Calculations on a sheet of ordered InTe₀.₅Se₀.₅ (in-plane εxx = εyy = +0.75%) with r²SCAN+SOC yield an energy relative to the unstrained cell of 0.856 meV/atom and a mean in-plane stress, positive in tension of 0.475 N/m.

Calculations on As2STe2 [R3m] with revPBE+D3(BJ) yield a volume of 23 Å³ per atom.

With r2SCAN meta-GGA, we obtain for hexagonal LaCrGe₃ (lanthanum chromium germanide) [P6₃/mmc] (FM) (remark: doubtful: it includes the strain energy of another functional's geometry) a formation energy of -0.5 eV per atom.

Calculations on orthorhombic ordered PbS₀.₅Se₀.₂₅Te₀.₂₅ [Pmm2] with rev-vdW-DF2 (remark: doubtful: the gap is so narrow that the bands may be inverted) yield a hole mass (harmonic mean over directions) of 0.360 m_e.

With PET-OMAD-S (machine-learned potential), we obtain for rock-salt vanadium mononitride [Fm3̄m] (remark: without LO-TO splitting) a highest zone-center phonon frequency of 403 cm⁻¹.

Calculations on trigonal PbZrN₂ (lead zirconium nitride) [P3m1] (at a pressure of 1.5 GPa) with HSEsol yield a calculated band gap of 1.4 eV.

As measured, Mg0.5Zn0.5O (alloy) has a band gap of 4.5 eV (film). Calculations on trigonal ordered Mg₀.₅Zn₀.₅O [P3m1] (at a pressure of 5 GPa) with DFT (PBE) yield a calculated band gap of 1.6 eV.

In the lab, ZnS (P63mc) shows a density of 4.099 g/cm³ (6H) and a = 3.82, c = 18.71 Å (6H). Calculations on 6H-zinc sulphide [P6₃mc] (P63mc before relaxation) with r2SCAN meta-GGA yield a density of 4.133 g/cm³, a mean distance to the nearest neighbour of 2.333 Å, a lattice constant a of 3.809 Å, a lattice constant c of 18.69 Å and a shortest distance from Zn to another atom of 2.333 Å.

With SevenNet-l3i5 (machine-learned potential), we obtain for Ta₃AlC₂ MAX phase (uniaxial [0001] strain of -1.5%) an energy relative to the unstrained cell of 1.741 meV/atom and a uniaxial stress, positive in tension of -2.740 GPa.

With DFT (PBEsol), we obtain for monoclinic ordered Ta₀.₂₅Nb₀.₇₅As₀.₅P₀.₅ [Cm] a lattice constant a of 11.93 Å, a lattice constant b of 3.365 Å, a lattice constant c of 6.785 Å, a density of 8.540 g/cm³, a mean distance to the nearest neighbour of 2.536 Å and a β of the conventional cell of 106.5 °.

Calculations on a sheet of PbMnCl₂I₂ (in-plane εxx = εyy = +2.4%) with revPBE yield an electron affinity of 3.8 eV.

Experimentally, unstrained PbTe (Fm-3m) has a band gap of 0.29 eV (bulk). Calculations on rock-salt PbTe [Fm-3m] (+2% uniaxial strain along [001]) with HSE06@PBE yield a calculated band gap of 1.2 eV.

With DFT (PBE), we obtain for trigonal manganese germanium nitride (MnGeN₂) [P3m1] (ε_biax = -2% in the (0001) plane) (remark: not the ground state; doubtful) a net magnetic moment of 0.6 μB per atom.

With GW (G0W0 from PBEsol), we obtain for In2Si2O7 [C2/m] a calculated band gap of 5.0 eV.

Calculations on cubic ordered HgSe₀.₂₅Te₀.₇₅ [P4̄3m] (uniaxial [111] strain of -2.4%) with DFT (PBE) yield an energy relative to the unstrained cell of 2.794 meV/atom and a uniaxial stress, positive in tension of -1.074 GPa.

With SevenNet-0 (machine-learned potential), we obtain for InAlAsSb [Pm] (remark: without LO-TO splitting) a highest zone-center phonon frequency of 301 cm⁻¹.

Calculations on Nb3AlC2 [P63/mmc] with PET-OMAD-S (machine-learned potential) yield a formation energy of -0.6 eV per atom.

Calculations on monoclinic ordered ZrNiGe₁.₅Si₀.₅ [Pm] with PW91 (remark: doubtful: it includes the strain energy of another functional's geometry) yield a formation energy of -0.4 eV per atom.

Experimentally, TiCu (P4/mmm) has a volume of 14.08 Å³/atom (diffraction). Calculations on trigonal TiCu intermetallic [P3m1] with DFT (PBE) yield a volume of 15 Å³ per atom.

With LDA (VWN), we obtain for trigonal BaAlSiH [P3m1] (remark: doubtful) a hole mass (harmonic mean over directions) of 0.697 m_e.

With PBE+D3(BJ), we obtain for trigonal ordered GaTe₀.₅Se₀.₅ [P3m1] a volume of 27 Å³ per atom.

Calculations on rhombohedral Li₂BiNbO₆ (lithium bismuth niobium oxide) [R3] (ε_biax = -1% in the (0001) plane) with revTPSS yield a calculated band gap of 1.7 eV.

With DFT-LDA, we obtain for orthorhombic ZrAg₅Sn₂ intermetallic [Pmm2] a density of states within about 0.2 eV of the Fermi level of 0.458 states/eV per atom.

With DFT (PBE), we obtain for a sheet of stannous oxide (SnO) an ionization potential of 5.1 eV.

With DFT (PBE), we obtain for orthorhombic TbWFe₁₁ intermetallic [Imm2] a volume of 13 Å³ per atom.

Calculations on trigonal Na₃BrI₂ [P3̄m1] (ε_biax = +3% in the (0001) plane) with DFT (PBEsol) yield a calculated smallest direct gap of 3.399 eV.

With DFT (PBE), we obtain for rhombohedral Ti₄NbN₅ (titanium niobium nitride) [R3̄m] a volume of 10 Å³ per atom.

Calculations on orthorhombic Ti₃MoCN₃ [Amm2] (ε_biax = -3% in the (001) plane) with r2SCAN meta-GGA yield a density of states within about 0.2 eV of the Fermi level of 0.279 states/eV per atom.

Experimentally, TiO2 (P42/mnm) has a volume of 10.40 Å³/atom (diffraction). With r²SCAN+rVV10, we obtain for cubic titania [Fm3̄m] a volume of 9 Å³ per atom.

Calculations on hexagonal LaAl₃C₃ (lanthanum aluminum carbide) [P6₃/mmc] ((0001) biaxial strain, ε∥ = +2.4%, ε⊥ = 0) with DFT (PBEsol) yield a calculated band gap of 0.0 eV.

Calculations on tetragonal RuNiCuAl intermetallic [P4mm] (uniaxial [001] strain of +1%) with RPBE yield a volume of 13 Å³ per atom.

With DFT (PBE), we obtain for tetragonal Ca₃Tb₄Mn₄Sn₁₃ intermetallic [P4/m] (remark: 4f levels left out) a calculated gap between filled and empty bands at the mesh's k-points, which can be wider than the band gap (0 if under 0.1 eV) of 0.00 eV.